| Crystal | Symmetry | Method | Remark | Result | experiment |
|---|---|---|---|---|---|
| tetragonal ordered Hf₂.₅Zr₀.₅SiO₈ | I4̄m2, tetragonal | r²SCAN | - | mass density 8.669 g/cc; mean nearest-neighbour distance 1.892 angstrom; lattice constant a 7.049 angstrom; c-axis length 9.989 angstrom; mean bond length at the Zr site for 4-fold coordination 2.069 angstrom; mean bond length at the Hf site for 4-fold coordination 2.048 angstrom | - |
| tetragonal Al₄NAs₃ | I4̄2m, tetragonal | GGA-PBE | - | mass density 3.719 g/cc; mean nearest-neighbour distance 2.155 angstrom; lattice constant a 5.406 angstrom; c-axis length 10.60 angstrom; average distance between each Al atom and its closest neighbour 1.967 angstrom | - |
| rhombohedral ordered Sc₀.₃₇₅Ga₀.₁₂₅Al₀.₅N | R3̄m, rhombohedral | GGA-PBE | - | mass density 4.501 g/cc; mean nearest-neighbour distance 2.103 angstrom; lattice constant a 6.049 angstrom; c-axis length 14.83 angstrom; mean bond length at the Sc site for 6-fold coordination 2.204 angstrom; mean bond length at the Ga site for 6-fold coordination 2.179 angstrom | - |
| tetragonal ordered SrHf₀.₅Ti₀.₅O₃ | P4/mbm, tetragonal | GGA-PBEsol | - | mass density 6.562 g/cc; mean nearest-neighbour distance 2.108 angstrom; lattice constant a 5.602 angstrom; c-axis length 8.026 angstrom; mean bond length at the Ti site for 6-fold coordination 1.969 angstrom | - |
| monoclinic ordered Al₀.₄In₀.₄Ga₀.₂As | Pm, monoclinic | GGA-PBEsol | - | mass density 4.866 g/cc; mean nearest-neighbour distance 2.492 angstrom; lattice constant a 7.134 angstrom; lattice constant b 4.138 angstrom; c-axis length 16.99 angstrom; angle β between the conventional lattice vectors a and c 97.90 deg | - |
| alpha-MoB₂ | P6/mmm, hexagonal | GGA-PBEsol | - | mass density 7.530 g/cc; mean nearest-neighbour distance 1.960 angstrom; mean bond length at the Mo site for 12-fold coordination 2.394 angstrom | density 7.78 g/cm³ (hexagonal, theoretical density) |
| monoclinic La₃YGe₂I₄ | Pm, monoclinic | PBE+D3(BJ) | - | mass density 5.450 g/cc; mean nearest-neighbour distance 3.079 angstrom; lattice constant a 7.569 angstrom; lattice constant b 4.385 angstrom; c-axis length 10.93 angstrom; angle β between the conventional lattice vectors a and c 103.3 deg | - |
| pyrite-type RuSe₂ | - | GGA-PBEsol | - | mass density 8.303 g/cc; mean nearest-neighbour distance 2.460 angstrom; lattice constant a 5.917 angstrom; mean bond length at the Se site for 4-fold coordination 2.466 angstrom | density 8.25 g/cm³ (pyrite), a = 5.93 Å (C2 (pyrite type), diffraction) |
| orthorhombic Li₃NbTe₂S₂ | Cmm2, orthorhombic | GGA-PBEsol | - | mass density 2.933 g/cc; mean nearest-neighbour distance 2.426 angstrom; lattice constant a 8.414 angstrom; lattice constant b 9.293 angstrom; c-axis length 6.272 angstrom; mean bond length at the S site for 4-fold coordination 2.414 angstrom | - |
| Ta2CN | Imm2 | GGA-PBEsol | - | mass density 14.69 g/cc; mean nearest-neighbour distance 2.217 angstrom; mean bond length at the C site for 6-fold coordination 2.234 angstrom; mean bond length at the N site for 6-fold coordination 2.236 angstrom | - |
| trigonal B₆N₃AsP₂ | P31m, trigonal | GGA-PBE | - | mass density 3.675 g/cc; mean nearest-neighbour distance 1.711 angstrom; lattice constant a 5.081 angstrom; c-axis length 4.926 angstrom; mean bond length at the P site for 4-fold coordination 1.887 angstrom; mean bond length at the As site for 4-fold coordination 1.973 angstrom | - |
| spinel CdGa₂O₄ | Fd3̄m, cubic | GGA-PBEsol | - | mass density 6.512 g/cc; mean nearest-neighbour distance 2.034 angstrom; lattice constant a 8.637 angstrom; mean bond length at the Cd site for 4-fold coordination 2.139 angstrom | density 6.62 g/cm³ (spinel, X-ray density), a = 8.57 Å (spinel) |
| Li8H6O6BrCl | Pm | GGA-PBE | - | mass density 1.728 g/cc; mean nearest-neighbour distance 1.467 angstrom; lattice constant a 5.444 angstrom; lattice constant b 7.536 angstrom; c-axis length 6.408 angstrom; angle β between the conventional lattice vectors a and c 94.14 deg | - |
| monoclinic ordered ZnSn₀.₅Si₀.₅N₂ | Pc, monoclinic | r²SCAN | - | mass density 5.863 g/cc; mean nearest-neighbour distance 1.857 angstrom; lattice constant a 5.259 angstrom; lattice constant b 5.550 angstrom; c-axis length 8.333 angstrom; angle β between the conventional lattice vectors a and c 129.0 deg | - |
| orthorhombic Hg₂ZnS₃ | Imm2, orthorhombic | GGA-PBE | - | mass density 6.384 g/cc; mean nearest-neighbour distance 2.438 angstrom; lattice constant a 4.081 angstrom; lattice constant b 12.29 angstrom; c-axis length 5.836 angstrom; mean bond length at the S site for 4-fold coordination 2.516 angstrom | - |
| LiGeTaO5 | C2/c | GGA-PBEsol | - | mass density 5.608 g/cc; mean nearest-neighbour distance 1.829 angstrom; lattice constant a 7.609 angstrom; lattice constant b 8.122 angstrom; c-axis length 7.505 angstrom; angle β between the conventional lattice vectors a and c 119.6 deg | a = 7.589, b = 8.13, c = 7.509 Å (diffraction structure determination, on the paper's own axes) |
| tetragonal LaScTaNbO₈ | I4̄, tetragonal | r²SCAN | - | mass density 6.480 g/cc; mean nearest-neighbour distance 1.958 angstrom; lattice constant a 5.223 angstrom; c-axis length 11.00 angstrom; mean bond length at the Ta site for 4-fold coordination 1.885 angstrom; mean bond length at the Nb site for 4-fold coordination 1.874 angstrom | - |
| tetragonal CsRbSnI₂Br₄ | I4̄m2, tetragonal | GGA-PBEsol | - | mass density 4.513 g/cc; mean nearest-neighbour distance 2.958 angstrom; lattice constant a 7.843 angstrom; c-axis length 10.89 angstrom; average distance between each I atom and its closest neighbour 2.836 angstrom; average distance between each Br atom and its closest neighbour 2.635 angstrom | - |
| monoclinic Sb₂AsPO₁₀ | C2, monoclinic | GGA-PBE | - | mass density 4.494 g/cc; mean nearest-neighbour distance 1.724 angstrom; lattice constant a 6.860 angstrom; lattice constant b 8.472 angstrom; c-axis length 7.169 angstrom; angle β between the conventional lattice vectors a and c 115.4 deg | - |
| monoclinic In₆PNAs₂Sb₂ | Cm, monoclinic | r²SCAN | - | mass density 5.694 g/cc; mean nearest-neighbour distance 2.503 angstrom; lattice constant a 18.50 angstrom; lattice constant b 4.243 angstrom; c-axis length 8.605 angstrom; angle β between the conventional lattice vectors a and c 103.2 deg | - |
| LiNbO3-type GaFeO3 | R3c | GGA-PBEsol | not the ground state | mass density 5.779 g/cc; mean nearest-neighbour distance 1.933 angstrom; lattice constant a 5.046 angstrom; c-axis length 13.57 angstrom; mean bond length at the Fe site for 6-fold coordination 2.052 angstrom; mean bond length at the Ga site for 6-fold coordination 2.004 angstrom | GaFeO3 (orthorhombic, Pna21): density 5.53 g/cm³ (single crystal, X-ray density, Ga(2-x)Fe(x)O3 with x near 1, X-ray diffraction) |
| In2GaSc3N6 | P31m | GGA-PBE | - | mass density 4.964 g/cc; mean nearest-neighbour distance 2.066 angstrom; lattice constant a 6.073 angstrom; c-axis length 5.429 angstrom; mean bond length at the Sc site for 4-fold coordination 2.106 angstrom | - |
| trigonal HfSn₃S₈ | P3̄m1, trigonal | r2SCAN+D3(BJ) | - | mass density 4.763 g/cc; mean nearest-neighbour distance 2.562 angstrom; lattice constant a 7.317 angstrom; c-axis length 5.948 angstrom; mean bond length at the Hf site for 6-fold coordination 2.563 angstrom; mean bond length at the Sn site for 6-fold coordination 2.569 angstrom | - |
| monoclinic ordered CdSe₀.₂₅S₀.₂₅Te₀.₅ | Pm, monoclinic | GGA-PBEsol | - | mass density 5.589 g/cc; mean nearest-neighbour distance 2.629 angstrom; mean bond length at the S site for 4-fold coordination 2.580 angstrom; mean bond length at the Se site for 4-fold coordination 2.676 angstrom | - |